Crystal & Symmetry & System & Method & Result & expt. \\
\hline
beta-FeB & Pnma & FM & PBE & lattice constant a 5.410 Å; lattice constant b 2.946 Å; lattice constant c 3.995 Å; density 6.953 g/cm³; mean distance to the nearest neighbour 1.965 Å & FeB (Pnma): a = 5.505 Å (powder XRD, on the paper's own axes), density = 6.75 g/cm³ \\
rhombohedral Co3NiSi4 & R3 & pressure: 8 GPa & PBE & lattice constant a 6.205 Å; lattice constant c 7.637 Å; density 6.804 g/cm³; mean distance to the nearest neighbour 2.303 Å; shortest distance from Ni to its first shell of neighbours 2.328 Å; longest distance from Ni to its first shell of neighbours 2.705 Å & - \\
PbSnSeTe & P4/mmm & -1% uniaxial strain along [110] & PBEsol & lattice constant a 4.385 Å; lattice constant c 6.203 Å; density 7.415 g/cm³; mean distance to the nearest neighbour 3.084 Å; shortest distance from Pb to its first shell of neighbours 3.084 Å; longest distance from Pb to its first shell of neighbours 3.117 Å & - \\
B2 RhAl & - & pressure: 7.5 GPa & PBEsol & lattice constant a 2.940 Å; density 8.486 g/cm³; mean distance to the nearest neighbour 2.546 Å; shortest distance from Rh to its first shell of neighbours 2.546 Å; longest distance from Rh to its first shell of neighbours 2.546 Å; change in volume -3.219 % & RhAl (CsCl type, Pm-3m) at ambient pressure: a = 2.99 Å; RhAl (Pm-3m) at ambient pressure: density = 8.1 g/cm³ (X-ray) \\
MgCd3Zn4O8 & Pm & +1.5% uniaxial strain along [001] & PBEsol & lattice constant a 5.788 Å; lattice constant b 3.330 Å; lattice constant c 11.15 Å; density 5.801 g/cm³; mean distance to the nearest neighbour 2.018 Å; shortest distance from O to its first shell of neighbours 1.947 Å & - \\
rutile GeO2 & P42/mnm & (001) biaxial strain, ε = -2% & PBE & lattice constant a 4.396 Å; lattice constant c 2.946 Å; density 6.101 g/cm³; mean distance to the nearest neighbour 1.900 Å; shortest distance from Ge to its first shell of neighbours 1.900 Å; longest distance from Ge to its first shell of neighbours 1.906 Å & unstrained GeO2 (rutile, P42/mnm): a = 4.39, c = 2.86 Å; unstrained GeO2 (tetragonal, P42/mnm): density = 6.24 g/cm³ \\
MnCoF4 & Cmmm & - & PBEsol & lattice constant a 6.707 Å; lattice constant b 6.708 Å; lattice constant c 3.211 Å; density 4.365 g/cm³; mean distance to the nearest neighbour 2.029 Å; shortest distance from F to its first shell of neighbours 1.997 Å & - \\
orthorhombic Au2PbPSb & Amm2 & - & PBE & lattice constant a 12.11 Å; lattice constant b 3.608 Å; lattice constant c 12.18 Å; density 9.410 g/cm³; mean distance to the nearest neighbour 2.524 Å & - \\